tetragonal Cd2HgZnSe4 (P-4m2, No. 115) by PET-OMAD-S (machine-learned potential) -> bulk modulus B_0 53 GPa
monoclinic Ca2Mg2PAsI2 (P2/m, No. 10) by PBEsol -> bulk modulus B_0 37 GPa
rhombohedral CuHfAs2 (R-3m, No. 166) by SevenNet-l3i5 (machine-learned potential) (remark: doubtful: it relaxed to a cell whose proportions differ from the given one's by over 8%) -> bulk modulus B_0 103 GPa
RhSn2 (Fm-3m) by r²SCAN -> bulk modulus B_0 114 GPa
Mn2Fe3 (C2/m) by MEAM (force field) -> bulk modulus B_0 150 GPa; vs experiment: Mn2Fe3 (alloy, Fm-3m): bulk modulus 123 GPa (293 K, ultrasonic pulse-echo overlap)
tetragonal MgTl2SiTe4 (I-42m, No. 121) by AM05 -> bulk modulus B_0 22 GPa
tetragonal ZrHf2Mo (P4/mmm, No. 123) by PET-OMat-S (machine-learned potential) -> bulk modulus B_0 99 GPa
monoclinic In5GaAlAsSb6 (Cm, No. 8) by PBEsol -> bulk modulus B_0 46 GPa
monoclinic Fr2Na3Cl5 (C2/m, No. 12) by PET-MAD-S 1.6 (machine-learned potential) -> bulk modulus B_0 19 GPa
rhombohedral PdPtBr6 (R-3, No. 148) by SOGGA -> bulk modulus B_0 41 GPa
CdSn3Se4 (P4/mmm) by PET-OMat-S (machine-learned potential) -> bulk modulus B_0 49 GPa
orthorhombic Y2Pt2In (Immm, No. 71) by PET-OMat-S (machine-learned potential) -> bulk modulus B_0 102 GPa